trigonal tellurium(101̄1) [P3₁21], 14.8 Å slab by HSE06 => work function φ 5.37 eV [experiment: Te (P3121): work function 4.95 eV]
InSc₂, (101̄0)-oriented film, approximately 9 Å thick, with Hf on the outermost Sc sites by PBEsol => work function φ 4.01 eV
ordered Zr₀.₅Ti₀.₅Si(100) [Pmn2₁], 5.6 Å slab by PBEsol => work function φ 3.93 eV
ScGe₂SbSe₅ [P3m1], two-dimensional structure, 2-layer stack by LDA (remark: doubtful) => work function φ 4.28 eV
ZrHfCO(112̄0) [R3m], 4.9 Å slab by r2SCAN => work function φ 3.44 eV
Cr₃NbC₄(100) [C2/m], 9.6 Å slab by PBE => work function φ 3.95 eV
MoSi2-type Au2Al [I4/mmm], (110) surface, 4.7 Å film by PBE => work function φ 4.78 eV
rock-salt ScN [Fm-3m], (110) surface, 14.2 Å film by RPBE => work function φ 3.01 eV
Fe (elemental iron) [Fm3̄m], (001) slab, 15.3 Å slab by PBE (remark: doubtful) => work function φ 4.93 eV [experiment: Fe (Im-3m): work function 4.67 eV ((001) face)]
Ta₄GaSe₈(001) [F4̄3m], 5.2 Å slab by PBEsol => work function φ 4.68 eV
Al₂Co(101̄0) [P3̄m1], 4.8 Å slab by PBE => work function φ 4.15 eV
NiPdGe(001) [P4/nmm], 12.4 Å slab by PBEsol => work function φ 4.45 eV
ordered Ta₀.₅Nb₀.₅N(100) [Imm2], 5.8 Å slab by LDA => work function φ 4.44 eV
cubic columbium carbide(001), 9.0 Å slab by PBE => work function φ 3.57 eV [experiment: NbC (Fm-3m): work function 4.02 eV (298 K)]
HfZr2N3 [C2/m], (100) surface, 6.9 Å film by PBE => work function φ 2.29 eV
Co₂Fe(001) [Cmcm], 8.1 Å slab by vdW-DF-cx => work function φ 4.82 eV
ordered Ta₀.₂₅Nb₀.₇₅As₀.₂₅P₀.₇₅(010) [Cm], 8.4 Å slab by PBEsol => work function φ 4.61 eV
NbSSe, P replacing Se (P_Se) in a sheet, 25% P-doped by WC (remark: doubtful) => work function φ 6.00 eV
ordered Ta₀.₇₅Nb₀.₂₅S₂ [P3̄m1], two-dimensional structure, 3-layer stack by r2SCAN+SOC => work function φ 5.27 eV
NbTaSi, (112̄0)-oriented film, approximately 8 Å thick, with C on the outermost Si sites by PBE => work function φ 4.12 eV
Cu3Au-type Ni₃Pt(111), 6.3 Å slab by PW91 => work function φ 4.94 eV
fluorite-type lutetium dihydride(111) [Fm3̄m], 5.8 Å slab by PBE+D3 => work function φ 2.89 eV
BiSbSe₂Te, I replacing Te (I_Te) in a sheet, 14.3% I-doped by PBEsol => work function φ 4.45 eV
WNb(010) [Cmmm], 9.1 Å slab by BLYP => work function φ 3.73 eV
ordered In₀.₅Ga₀.₅N(112̄0) [R3̄m], 7.8 Å slab by r2SCAN => work function φ 4.55 eV
CaF2-type nickel disilicide(111), 12.6 Å slab by PBE => work function φ 4.59 eV [experiment: NiSi2 (Fm-3m): work function 5.03 eV]
Ti (titanium), (0001)-oriented film, approximately 9 Å thick, with Ta on the outermost Ti sites by PBEsol => work function φ 5.05 eV
TaSiC₂, (112̄0)-oriented film, ≈10-Å-thick layer with the outermost Ta substituted by Hf, indices in the ordered crystal's lattice basis by r2SCAN+SOC => work function φ 3.02 eV
rock-salt ZrN [Fm-3m], (001) surface, 4.6 Å film by PBE => work function φ 2.42 eV [experiment: ZrN (Fm-3m): work function 3.9 eV]
ordered NiGe₀.₅Si₀.₅(100) [Pmn2₁], 10.2 Å slab by PBE => work function φ 4.67 eV
CuNiCo(110) [I4mm], 5.2 Å slab by PBE => work function φ 4.56 eV
PtNiGe2 [Pmc21], (010) surface, 6.0 Å film by PBEsol => work function φ 4.80 eV